Simulation summary

M06-SX predicts that BeLi2Br4 (No. 121) has a calculated VBM–CBM gap of 6.55 eV. PET-OMat-S (machine-learned potential) gives Sc6Bi3SbTe2 (C2) a modulus of rigidity (Hill average) of 28.69 GPa, a polycrystalline Young's modulus (Hill) of 73.83 GPa, a maximum phonon frequency at Γ (simulation cell) of 200.1 cm^-1, an alloy formation enthalpy from the Immm parent compounds Sc3Sb2Te and Sc3Bi2Te of -0.018 meV atom⁻¹, a νH of 0.287 and a longitudinal wave speed cL in a polycrystal of 3.801 km s⁻¹. r²SCAN predicts that LiBaP (P63/mmc) has a calculated density of 3.790 g/cc, a mean nearest-neighbour distance of 2.867 Å, a unit-cell parameter a of 4.509 Å, a unit-cell parameter c of 8.722 Å and an average of the 3 shortest interatomic distances from the P site of 2.603 Å. In experiments on it, a = 4.5, c = 8.605 Å (diffraction cell quoted from ICSD 416890). HSE gives Sr2PdAgN (No. 123) a formation energy of -0.37 eV per atom. LDA+U predicts that CoPt3O6 (No. 65) (pressure: 2 GPa) (remark: not the ground state) has a maximum local spin moment of 2.698 μB. HSE predicts that CaV2Ga4 (I4/mmm) has a lowest zone-centre optic mode frequency (negative when imaginary) of 122.0 cm^-1. BEEF-vdW predicts that Ba2N2I (No. 15) has a formation energy of -1.11 eV per atom. HSE gives AuAg (No. 51) a formation energy of -0.06 eV per atom. As measured, Ag0.5Au0.5 (alloy, Fm-3m) has a formation enthalpy of -0.95 kcal/mol (solid solution). GGA-PBEsol predicts that ZrPtCuAl (No. 216) has a stiffness matrix element C44 of 37.45 GPa, a direction-averaged Drude plasma frequency of 2.857 eV, a direction-averaged ρλ of 23.32 10⁻¹⁶ Ω m², a νH of 0.422, a longitudinal wave speed cL in a polycrystal of 4.540 km s⁻¹ and a vt (polycrystal) of 1.671 km s⁻¹. PET-OMat-S (machine-learned potential) predicts that WZn2Ga (No. 123) has a stiffness matrix element C44 of 66.93 GPa and a νH of 0.366. GGA-PBEsol gives Mg2SeTe (No. 122) (pressure: 6 GPa) (remark: without LO-TO splitting) a top zone-centre optical mode of 342 cm^-1. HSE gives Rb3TeH (Pm-3m) (on the lattice of K3TeH) a calculated VBM–CBM gap of 3.70 eV. r²SCAN gives Ti2NbIn (P4/mmm) a calculated VBM–CBM gap of 0.00 eV. r2SCAN-L predicts that B2 rhodium aluminide has a near-Fermi-level density of states (DOS, window half-width ≈ 0.2 eV) of 0.302 states/eV per atom and a Fermi-surface average of vF of 5.323 10⁵ m/s. GGA-PBEsol gives Cd6SeTe5 (No. 25) (remark: without LO-TO splitting) a top zone-centre optical mode of 179 cm^-1. PET-OMat-S (machine-learned potential) gives SrAg2P (I-4m2) a formation energy of -0.42 eV per atom. r²SCAN predicts that CdNi2Ga (No. 123) has a volume of 13.3 Å3/atom. GGA-PBEsol predicts that Zn3HgW2O8 (No. 1) has a conduction-band effective mass of 0.60 m_e. GGA-PBEsol predicts that RbNaZn2P2 (No. 164) (remark: without LO-TO splitting) has a top zone-centre optical mode of 331 cm^-1. r²SCAN predicts that AlSnS2 (I4/mcm) has a near-Fermi-level density of states (DOS, window half-width ≈ 0.4 eV) of 0.299 states/eV per atom. PET-OMat-S (machine-learned potential) predicts that LiInP (No. 164) has a modulus of rigidity (Hill average) of 30.78 GPa, a polycrystalline Young's modulus (Hill) of 75.50 GPa, a stiffness matrix element C11 of 90.75 GPa, a stiffness matrix element C12 of 20.69 GPa, a stiffness matrix element C13 of 23.68 GPa and a stiffness matrix element C33 of 96.46 GPa. HSE gives BaNi2Si (No. 59) a bulk modulus K of 67 GPa. PET-OMat-S (machine-learned potential) gives Ba2SrMn2O8 (No. 166) a stiffness matrix element C44 of 27.64 GPa, a maximum phonon frequency at Γ (simulation cell) of 842.4 cm^-1, a νH of 0.322, a longitudinal wave speed cL in a polycrystal of 4.667 km s⁻¹, a vt (polycrystal) of 2.394 km s⁻¹ and an elastic-constant Debye temperature TD of 318.6 K. r2SCAN+rVV10 gives Ti6FeRuRh4 (I4/mmm) a formation energy of -0.70 eV per atom. r²SCAN predicts that PdCu4Sb (No. 216) has a formation energy of -0.01 eV per atom. HSE predicts that CsTaO3 (R-3) (remark: without LO-TO splitting) has a top zone-centre optical mode of 787 cm^-1. PBEsol+D3 gives Ag2CdSiSe2Te2 (No. 5) a conduction-band effective mass of 0.06 m_e. r²SCAN gives BaSrF4 (No. 123) a calculated VBM–CBM gap of 7.08 eV. DFT-LDA predicts that Rh2Ga2Ge (No. 164) has a near-Fermi-level density of states (DOS, window half-width ≈ 0.2 eV) of 0.514 states/eV per atom. r²SCAN gives VMnGa (No. 107) ([001] axis strained uniaxially by -0.75%) a volume of 12.5 Å3/atom. SevenNet-0 (machine-learned potential) gives LaBiAl2O6 (Imm2) (+1.5% uniaxial strain along [100]) a volume of 11.4 Å3/atom. r²SCAN gives SrPdGa3 (No. 107) (lattice parameters set to SrPdAl3 values) a basal-plane resistivity due to electron-phonon scattering at 300 K of 16.38 uOhm cm, a 300 K lattice-scattering resistivity along c of 20.50 uOhm cm, an e-ph coupling constant of 0.509 and an electronic mean free path at T = 300 K of 7.568 nm.